According to PBEsol, W2ZrTiN4 (P3m1, no. 156) has an enthalpy of formation of -0.99 eV/atom.
At the HSE06 level, SrGa2Bi (P4/mmm, no. 123) shows a DOS near EF (about ±0.2 eV) of 0.453 states/eV per atom.
At the LDA level, Ta3Ti3N4 (P4mm, no. 99) (on the lattice of Ta3W3N4) shows a DOS near EF (about ±0.2 eV) of 0.479 states/eV per atom.
According to PET-OMAD-S (machine-learned potential), Tl2In2Br5Cl (P1, no. 1) has an enthalpy of formation of -0.90 eV/atom.
At the HSE06 level, mercury telluride (P42/mnm, no. 136) (+1.5% biaxial strain in the (001) plane) shows a cell volume per atom of 38.1 A^3/atom. When unstrained HgTe (F-43m) is measured, the volume is 33.85 Å³/atom (diffraction).
According to GW (G0W0@HSE06), NaAgF2 (P21/m, no. 11) has a calculated band gap of 3.96 eV.
At the vdW-DF2 level, Ba4SrTe5 (I4/mmm) shows an enthalpy of formation of -1.91 eV/atom.
At the r2SCAN level, SrY2F8 (C2/m, no. 12) (-1.5% uniaxial strain along [001]) (remark: without LO-TO splitting) shows a maximum zone-center phonon frequency (no LO-TO splitting) of 457 cm⁻¹.